{"formula": "GeBiSbTe4", "sg": "R3m, no. 160", "xc": "LDA", "formation energy from the elements [eV atom⁻¹]": -0.01}
{"formula": "ordered Hf0.4Ti0.6N", "sg": "R-3m, no. 166", "xc": "PBEsol", "electronic density of states near the Fermi level (within about 0.2 eV) [states/eV per atom]": 0.409}
{"formula": "VAl3O6", "sg": "R3, no. 146", "xc": "PBE", "remark": "doubtful: it includes the strain energy of another functional's geometry", "formation energy from the elements [eV atom⁻¹]": -2.78}
{"formula": "ScCuOTe", "sg": "Pmm2, no. 25", "case": "biaxial ε∥ = +3%, (001) plane", "xc": "r2SCAN", "remark": "doubtful: so small a gap may close between the k-points", "calculated energy band gap [eV]": 0.07}
{"formula": "ordered Ge0.5Si2.5N4", "sg": "Pm, no. 6", "case": "uniaxial strain ε = +1.5% along [010]", "xc": "mBJ", "calculated Eg^dir [eV]": 5.117}
{"formula": "Ti3VSi2Ge2", "sg": "Pmmm, no. 47", "xc": "LDA", "electronic density of states near the Fermi level (within about 0.2 eV) [states/eV per atom]": 0.661}
{"formula": "InAl3O6", "sg": "R-3", "case": "on the lattice of GaAl3O6", "xc": "r2SCAN", "calculated energy band gap [eV]": 5.37}
{"formula": "Cd2ZnCl6", "sg": "P-3m1, no. 164", "case": "uniaxial strain ε = +1.5% along [11-20]", "xc": "PBE+D4", "calculated energy band gap [eV]": 3.62}
{"formula": "HfSTe", "case": "two-dimensional (2D) nanosheet, -1.2% in-plane biaxial strain", "xc": "PBE", "min. optical phonon freq. at Γ (imag. as negative) [cm^-1]": 86.79}
{"formula": "NaCuO", "sg": "I4/mmm, no. 139", "case": "biaxial ε∥ = -1%, (001) plane", "xc": "PBEsol", "εzz (z normal to the (001) plane) [%]": 0.542}
{"formula": "θ-tantalum nitride", "sg": "P-6m2, no. 187", "case": "biaxial ε∥ = +2.4%, (0001) plane", "xc": "PBEsol", "cell volume per atom [Å³/atom]": 11.1, "lab value": "unstrained TaN (P-6m2): volume 10.78 Å³/atom (diffraction)"}
{"formula": "ordered Ge0.5Si0.5O2", "sg": "P2, no. 3", "case": "ε = -1.5% along [001], all other strain components zero", "xc": "HSE06@PBE", "calculated energy band gap [eV]": 6.40}